Computed values

* Sc2Pt5Al (Pbam), (100) surface: r2SCAN meta-GGA surface energy 1.69 J/m²
* Mg2As2O7 (No. 14): an optimally tuned hybrid (PBE-based, with a spin-orbit correction) theoretical excess of the least direct gap over the band gap, by the optimally tuned hybrid 0.10 eV
* CaCdHf2O6 (Pmc21), (010) surface: the study of adsorption in HSE06+D4 (starting from r2SCAN's structures) adsorption energy of F by HSE06+D4 0.69 eV
* Si3O11P2 (No. 1): HSE06 hybrid DFT theoretical band gap 7.23 eV
* Hf2RaN3 (No. 164): r2SCAN meta-GGA shear modulus 113 GPa, Young's modulus 275 GPa
* PaIn6Bi6AcBa14O42 (No. 148): r2SCANh theoretical band gap 2.12 eV
* Mg3ZnO4 (Pmmm): evGW0 theoretical band gap 6.23 eV
* Hf3TiGe7TcF32 (No. 8), anion: F: r2SCAN+rVV10 energy of hydrolysis to HF 0.05 eV per H₂O
* Ba2Zn (I4/mmm), (001) surface, slab: large: RPBE adsorption energy of N by RPBE -0.70 eV
* TaTlF8 (No. 2): HSE06 hybrid DFT theoretical least direct gap 4.37 eV, theoretical band gap with spin-orbit coupling 4.33 eV
* Ti2BaO5 (No. 5), (010) slab: r2SCAN meta-GGA surface energy 0.94 J/m²
* Au2Ag3Rb (No. 191): r2SCAN meta-GGA formation energy -0.11 eV per atom
* Ti2BC (No. 12): DFT-LDA net magnetic moment 0.00 μB per atom
* Al3CuWTa (No. 186): r2SCAN meta-GGA bulk modulus 189 GPa
* CrB2 (I41/amd): r2SCAN meta-GGA volume 7.8 Å³ per atom [measured: CrB2 (P6/mmm): volume 7.82 Å³/atom (diffraction)]
* Al11Ti5 (No. 12), (001) slab: r2SCAN meta-GGA surface energy 1.33 J/m²